Computed values

According to DFT-LDA, face-centered cubic nickel has an elastic constant C12 of 205.0 GPa, an elastic constant C44 of 153.4 GPa, a largest spin moment on one atom of 0.601 μB, a Poisson's ratio (Hill average) of 0.307, a longitudinal speed of sound in a polycrystal of 6.417 km/s and a transverse speed of sound in a polycrystal of 3.387 km/s. Experiment gives Ni (Fm-3m) a C12 of 147.3 GPa (cubic, single crystal, 298 K), a C44 of 124.2 GPa (fcc), an ordered moment of 0.6 μB (fcc, for Ni, 0 K, neutron diffraction), a Poisson's ratio of 0.31 (fcc), a longitudinal speed of sound of 6040 m/s (298 K) and a transverse speed of sound of 3.15 km/s (298 K, isotropic average from elastic moduli).
At the HSEsol level, wurtzite indium nitride (P63mc, no. 186) shows a computed band gap of 0.7 eV. When InN (P63mc) is measured, the band gap is 0.7 eV (photoluminescence).
According to DFT (PBEsol), Ba3SrTa2O9 (P-3m1, no. 164) ((11-20)-plane biaxial strain: +1.6%) has a lattice constant a of 5.965 Å, a lattice constant c of 7.743 Å, a density of 7.094 g/cm³, a mean distance to the nearest neighbour of 2.166 Å, a shortest distance from Sr to its first shell of neighbours of 2.393 Å and a longest distance from Sr to its first shell of neighbours of 2.428 Å. In the lab, unstrained Ba3SrTa2O9 (P-3m1) shows a = 5.95, c = 7.47 Å (powder).
At the rev-vdW-DF2 level, Ge2In2O5 (P-3m1, no. 164) shows a mean electron effective mass of 0.18 m_e.
According to GW (G₀W₀@PBE), Mg2ZnO3 (P-3m1, no. 164) (+1.6% uniaxial strain parallel to [0001]) has a computed band gap of 5.1 eV.
According to PET-OMat-S (machine-learned potential), LiMgAs (P4/nmm, no. 129) (remark: without LO-TO splitting) has a highest zone-center phonon frequency of 411 cm-1.
According to PET-MAD-S 1.6 (machine-learned potential), RuPd2NiGe2 (P-4m2, no. 115) ((001)-plane biaxial strain: -0.5%) has an energy relative to the unstrained cell of 0.502 meV/atom and a mean in-plane stress, positive in tension of -1.116 GPa.
At the rSCAN level, IrCoAl2 (P4/mmm, no. 123) (+1% uniaxial strain parallel to [110]) shows a density of states within about 0.2 eV of the Fermi level of 0.195 states/eV per atom, a mean Fermi velocity of 6.806 10⁵ m/s, a spin polarisation near the Fermi level of 37.61 % and a largest spin moment on one atom of 0.571 μB.
At the DFT (PBE) level, ordered Sn0.5Si0.5S2 (P2, no. 3) shows a formation energy of -0.4 eV/atom.
At the WC level, ordered CsTa0.5Nb0.5O3 (Pmm2, no. 25) ((001)-plane biaxial strain: -3.6%) shows a volume of 17 Å³/atom.
At the DFT (PBEsol) level, ordered Ge0.2Si0.8C (P3m1, no. 156) (fixed SnSi4C5 cell) shows a mean electron effective mass of 0.37 m_e.
At the GFN1-xTB (tight binding) level, TiO2 (P42/nmc) (at 8 GPa) (remark: doubtful: it relaxed to a cell whose proportions differ from the given one's by over 8%) shows a computed smallest direct gap of 2.108 eV. Experimentally, TiO2 (anatase, I41/amd) at ambient pressure has a smallest direct gap of 3.98 eV (experiment quoted from earlier work).